Simulation summary

We ran PET-OMat-S (machine-learned potential) on the tantalum vanadium oxide TaVO5 [P2/m, monoclinic] (external pressure of 10 GPa) and found that its atomic volume is 12 Å3/atom. Measurements on TaVO5 (Pnma) at ambient pressure find a volume of 16.19 Å³/atom (diffraction).